Calculated properties

Measurements on LuFe4Al8 (I4/mmm) find an ordered moment of 1.3 μB (for Fe). LuFe4Al8 (space group I4/mmm) was studied in r2SCAN, where its electronic DOS in a window of about ±0.4 eV centered on the Fermi energy equals 0.456 states/eV per atom, its spin polarization ratio near the Fermi energy equals -38.99 % and its largest local magnetic moment (spin contribution) equals 1.867 Bohr magnetons.
Within r2SCAN, MgRuAs (space group P4/nmm, no. 129) is found to have an electronic DOS in a window of about ±0.4 eV centered on the Fermi energy of 0.455 states/eV per atom.
WTiV2O8 (space group Cmmm) was studied in PBEsol, where its electronic DOS in a window of about ±0.4 eV centered on the Fermi energy equals 0.489 states/eV per atom, its spin polarization ratio near the Fermi energy equals 59.62 % and its largest local magnetic moment (spin contribution) equals 1.196 Bohr magnetons.
A neutral magnesium antisite on the yttrium site (Mg(Y)) in Mg₃Y₃Au₂Cu (space group P31m, no. 157) (27-atom supercell) was studied in SOGGA11, where its electronic DOS in a window of about ±0.4 eV centered on the Fermi energy equals 0.755 states/eV per atom.
Within OFR2, N substituting for Se in Nb5Se4 (space group I4/m) (1 in 12) is found to have an electronic DOS in a window of about ±0.4 eV centered on the Fermi energy of 0.529 states/eV per atom.
Ga3S4 (space group I41/amd) was studied in PBEsol, where its electronic DOS in a window of about ±0.4 eV centered on the Fermi energy equals 0.265 states/eV per atom.
Within rev-vdW-DF2, In substituting for Zn in ZnNi2Se4 (space group I41/amd) (1 in 4) is found to have an electronic DOS in a window of about ±0.4 eV centered on the Fermi energy of 0.626 states/eV per atom.
A neutral Re-on-Nb antisite (site 2 of 2) in Nb2MoReSe8 (space group Pmm2) (24-atom cell) was studied in HSE06, where its electronic DOS in a window of about ±0.4 eV centered on the Fermi energy equals 0.228 states/eV per atom.
Sc₂NiGa (space group P4/mmm, no. 123) was studied in PBEsol, where its electronic DOS in a window of about ±0.4 eV centered on the Fermi energy equals 0.634 states/eV per atom.
A neutral Ni vacancy in NbNi2Sn (space group Fm-3m) (32-atom cell) was studied in HSE06, where its electronic DOS in a window of about ±0.4 eV centered on the Fermi energy equals 0.384 states/eV per atom.
Magnesium replacing bismuth (Mg(Bi)) in Zr₂BiAs (space group P6₃/mmc, no. 194) (1 out of 8) was studied in HISS, where its electronic DOS in a window of about ±0.4 eV centered on the Fermi energy equals 0.325 states/eV per atom.
In substituting for Mg in MgZr6Al (space group P4/mmm) (1 in 4) was studied in r2SCAN, where its electronic DOS in a window of about ±0.4 eV centered on the Fermi energy equals 0.857 states/eV per atom.
Ta₂W₅MoN₈ (space group P1, no. 1) was studied in OFR2, where its electronic DOS in a window of about ±0.4 eV centered on the Fermi energy equals 0.450 states/eV per atom.
A neutral tantalum antisite on the chromium site (Ta(Cr)) in TaMo₂CrN₂ (space group P4mm, no. 99) (24-atom supercell) was studied in OFR2, where its electronic DOS in a window of about ±0.4 eV centered on the Fermi energy equals 0.376 states/eV per atom, its spin polarization ratio near the Fermi energy equals 14.78 %, its total magnetization of the cell equals 6.038 Bohr magnetons and its largest local magnetic moment (spin contribution) equals 2.499 Bohr magnetons.
Nitrogen replacing sulfur (N(S)) (site 2 of 4) in TaNbW₂S₈ (space group P-6m2, no. 187) (1 out of 24) was studied in GFN1-xTB (tight binding), where its electronic DOS in a window of about ±0.4 eV centered on the Fermi energy equals 0.564 states/eV per atom.
A neutral magnesium vacancy (V(Mg)) in MgSc₅Pt₄ (space group P4/mmm, no. 123) (40-atom supercell) was studied in PBEsol, where its electronic DOS in a window of about ±0.4 eV centered on the Fermi energy equals 0.751 states/eV per atom.
Tantalum replacing niobium (Ta(Nb)) (site 1 of 2) in ZrNb₂MoS₈ (space group P3m1, no. 156) (1 out of 6) was studied in HSE06, where its electronic DOS in a window of about ±0.4 eV centered on the Fermi energy equals 0.192 states/eV per atom, its spin polarization ratio near the Fermi energy equals -45.80 % and its largest local magnetic moment (spin contribution) equals 0.653 Bohr magnetons.
Fe₆CoGe (space group R-3m, no. 166) was studied in PBEsol, where its electronic DOS in a window of about ±0.4 eV centered on the Fermi energy equals 0.828 states/eV per atom, its spin polarization ratio near the Fermi energy equals -21.06 % and its largest local magnetic moment (spin contribution) equals 2.413 Bohr magnetons.
A neutral tungsten vacancy (V(W)) (site 3 of 3) in TaW₃S₅Se₃ (space group P3m1, no. 156) (36-atom supercell) was studied in r²SCAN+rVV10+SOC, where its electronic DOS in a window of about ±0.4 eV centered on the Fermi energy equals 0.331 states/eV per atom.
FeNiGa₂ (space group P4/mmm, no. 123) was studied in LDA, where its electronic DOS in a window of about ±0.4 eV centered on the Fermi energy equals 0.592 states/eV per atom.
Within SCAN+rVV10, TaPd (space group P4/nmm, no. 129) is found to have an electronic DOS in a window of about ±0.4 eV centered on the Fermi energy of 0.552 states/eV per atom.
Barium replacing titanium (Ba(Ti)) in gamma-TiAl (space group P4/mmm, no. 123) (1 out of 16) was studied in r2SCAN, where its electronic DOS in a window of about ±0.4 eV centered on the Fermi energy equals 0.827 states/eV per atom.
Within BEEF-vdW, a neutral tellurium antisite on the silver site (Te(Ag)) (site 1 of 2) in AgSbTe₂ (space group P-3m1, no. 164) (36-atom supercell) is found to have an electronic DOS in a window of about ±0.4 eV centered on the Fermi energy of 0.491 states/eV per atom.
Within r2SCAN, a neutral Ni-on-Ag antisite in NiAgIn4 (space group P4/mmm) (24-atom cell) is found to have an electronic DOS in a window of about ±0.4 eV centered on the Fermi energy of 0.411 states/eV per atom.